First-principles data

Formula & Symmetry & System & Theory & Remark & Result & measured \\
\hline
trigonal Sr-Ag-Pt compound Sr$_{6}$AgPt & P$\bar{3}$ & - & DFT (PBEsol) & - & volume 43 Å³ per atom & - \\
NpI3 & - & sheet & DFT (r2SCAN) & - & ionization energy 5.0 eV & - \\
tetragonal Ag$_{3}$PS$_{4}$ & I$\bar{4}$2m & - & PET-OMat-S (machine-learned potential) & - & volume 22 Å³ per atom & Ag3PS4 (Pmn21): volume 21.32 Å³/atom (diffraction) \\
PbCoF4 & C2/m & - & DFT (r2SCAN) & - & density 6.387 g/cm³; mean distance to the nearest neighbour 2.060 Å; lattice constant b 5.649 Å; lattice constant c 5.533 Å; mean distance from the Co site to its 4 nearest neighbours 1.972 Å & - \\
trigonal Cd$_{6}$SeTe$_{5}$ & P3m1 & - & MACE-MPA-0 (machine-learned potential) & - & formation energy -0.5 eV per atom & - \\
monoclinic InSbF$_{6}$ & C2/m & +3% strain along the [100] axis, no transverse cell relaxation & DFT (PBEsol) & - & calculated band gap 2.7 eV & - \\
TiIrSi & Pnma & -0.5% uniaxial strain along [001] & PET-OMAD-S (machine-learned potential) & - & volume 14 Å³ per atom & - \\
rhombohedral Pd-In compound Pd$_{4}$In$_{3}$ & R$\bar{3}$ & - & DFT (r2SCAN) & - & volume 17 Å³ per atom & - \\
trigonal Hf$_{4}$Si$_{2}$CO & P$\bar{3}$m1 & - & SevenNet-0 (machine-learned potential) & doubtful: it relaxed to a cell whose proportions differ from the given one's by over 8% & formation energy -1.1 eV per atom & - \\
triclinic C$_{8}$H$_{22}$N$_{2}$O$_{20}$ & P$\bar{1}$ & - & rVV10 & - & longest distance from C to its first shell of neighbours 1.311 Å & - \\
triclinic C$_{10}$H$_{6}$Cl$_{2}$N$_{2}$S$_{2}$ & P$\bar{1}$ & P = 1 GPa & DD-RSH-CAM & - & calculated band gap 4.6 eV & - \\
tetragonal MgCu$_{2}$HfTe$_{4}$ (magnesium copper hafnium telluride) & I$\bar{4}$2m & - & DFT (r2SCAN) & - & bulk modulus 49 GPa & - \\